Computed values

## Ti₄MoAl₃ in Cm, -3% biaxial (100) strain at constant perpendicular cell length
DFT (PBE) results
calculated bandgap: 0.00 eV

## NiSbS₂Te₂ in P-6m2
r2SCAN meta-GGA results
calculated bandgap: 0.00 eV

## Zr₂CN in R-3m, +3% biaxial (0001) strain at constant perpendicular cell length
r2SCAN meta-GGA results
calculated bandgap: 0.00 eV

## Pb₂SnTiO₆ in P4/mmm
rSCAN results
calculated bandgap: 2.16 eV

## tetragonal GeO₂
HSE06@PBE results
calculated bandgap: 3.76 eV
experimental value: band gap 4.68 eV (rutile)

## CoFe in C2/m
r2SCAN meta-GGA results
calculated bandgap: 0.00 eV
experimental value: CoFe (phase not stated): band gap 0 eV (metallic, no gap)

## PbSrTi₂O₆ in P4mm
r2SCAN meta-GGA results
calculated bandgap: 2.22 eV
experimental value: Pb0.5Sr0.5TiO3 (alloy): optical gap 3.55 eV (film)

## ordered Si₂.₅Ge₀.₅C₂ in I-4, biaxial ε∥ = -0.5%, (001) plane
rSCAN results
calculated bandgap: 1.14 eV

## Ni₈CN in Fm-3m
HSE06 hybrid DFT results
calculated bandgap: 0.00 eV

## CaPbZr2O6 in Pmm2
WC results
calculated bandgap: 3.21 eV

## ordered Ge₀.₅Si₀.₅O₂ in C2, biaxial ε∥ = +1.5%, (001) plane
HSE06@PBE results
calculated bandgap: 6.05 eV

## Rh3Si2 in P-3m1, -3% biaxial strain in the (10-10) plane
DFT (PBE) results
calculated bandgap: 0.00 eV

## RbAuTe2 in P63/mmc, on the lattice of RbYTe2
DFT (PBE) results
calculated bandgap: 0.00 eV

## Cu₂PI in P-6m2, at 1.5 gigapascals
PBE+D3(BJ) results
calculated bandgap: 0.00 eV

## MgCuO₂ in Amm2
DFT-LDA results
calculated bandgap: 0.00 eV

## ordered Cs₀.₅Rb₀.₅I₄ in Pc, biaxial ε∥ = -2%, (001) plane
HSE06@PBE results
calculated bandgap: 2.64 eV

## InCu₇O₄ in C2/m
HSE06+D3(BJ) results
calculated bandgap: 1.17 eV

## CaF₂ in Fm-3m, biaxial ε∥ = +2%, (001) plane
GW (G0W0 from PBE) results
calculated bandgap: 10.17 eV
experimental value: unstrained CaF2 (Fm-3m): band gap 12.0 eV

## ordered InAl₀.₅Ga₀.₅O₃ in R3
PBE0@PBE results
calculated bandgap: 4.21 eV

## ZrTi₂VS₈ in P2/m
DFT (PBE) results
calculated bandgap: 0.00 eV

## Al3AsBi2 in P3m1, on the lattice of Al3AsSb2
DFT-LDA results
calculated bandgap: 0.00 eV

## SrPbSe₂ in R-3m
DFT (PBEsol) results
calculated bandgap: 1.37 eV

## Ge₂Si in P3m1
HSE06@PBE results
calculated bandgap: 1.09 eV

## Sn2Si5Ge7 in Imm2, Imm2 order with 29% unlike pairs
DFT-LDA results
calculated bandgap: 0.00 eV